Computed values

| formula | space group | system | expt. | functional | remark | result |
|---|---|---|---|---|---|---|
| NaCd2InS4 | I-42m | - | - | PET-OMAD-S (machine-learned potential) | without LO-TO splitting | highest Γ-point phonon frequency 311 cm⁻¹ |
| ZrF4 | P21/c | - | ZrF4 (P42/m): volume = 12.04 Å³/atom (293 K, diffraction) | HSE | - | mean atomic volume 12 Å3/atom |
| strontium gold germanide (Sr2Au6Ge3) | P31m | neutral Au-site vacancy (10-fold site), 33-atom cell, μi = μi(pure element) | - | PET-OMAD-S (machine-learned potential) | doubtful: a label or description may not fit the structure that was computed | formation enthalpy 0.8 eV |
| β-CuSe | - | I on the Se site (4-fold site), substitution level 1/18 | - | GGA-PBEsol | - | substitution energy E_sub 0.2 eV |
| CaC4O4 | I41/amd | - | - | rVV10 | - | calculated smallest valence-to-conduction band gap at the same k-point 3.959 eV |
| CoAu2Cu3Sn6 intermetallic | P3m1 | neutral Sn-site vacancy (site 3 of 6), 36-atom cell, μi = μi(pure element) | - | HSE | doubtful: it includes the strain energy of another functional's geometry | formation enthalpy 1.2 eV |
| CdZn3O4 | P21 | - | CdZn3O4 (alloy, P63mc): band gap = 2.46 eV (film, near-band-edge luminescence) | GGA-PBEsol | - | calculated widest gap in the density of states around EF 0.319 eV; calculated HOMO-LUMO energy gap ΔEHL 0.319 eV |
| BaSr3Zr4O12 | Pm | neutral O vacancy (site 3 of 8), 40-atom cell | - | HSE | - | calculated widest gap in the density of states around EF 3.742 eV; calculated HOMO-LUMO energy gap ΔEHL 1.325 eV |